Simulation summary

brookite TiO2 [Pbca]
functional: r²SCANh
theoretical band gap: 3.60 eV
experimental value: band gap = 3.3 eV (brookite)

tetragonal K2NaTiOF5 [I4, No. 79]
functional: r2SCAN
theoretical band gap: 4.62 eV

orthorhombic Hg2BeTe3 [Cmc21, No. 36]
functional: HSE06
theoretical band gap: 1.19 eV

RbCaF3 [Pm-3m]
functional: HSE06
theoretical band gap: 8.69 eV
experimental value: band gap = 10.8 eV (perovskite, impurity luminescence excitation spectrum)

BiCu3Mn4O12 [Im-3]
functional: r2SCAN
theoretical band gap: 0.00 eV

monoclinic SrCa(O2)2 [C2, No. 5]
functional: HSE06
theoretical band gap: 5.12 eV

rhombohedral Sr3ZnPtO6 [R-3c, No. 167]
functional: HSE06+D3
theoretical band gap: 4.56 eV

orthorhombic Zn2PN3 [Cmc21, No. 36]
functional: DD-RSH-CAM with spin-orbit coupling
theoretical band gap: 4.77 eV
experimental value: band gap = 3.7 eV (powder, diffuse reflectance)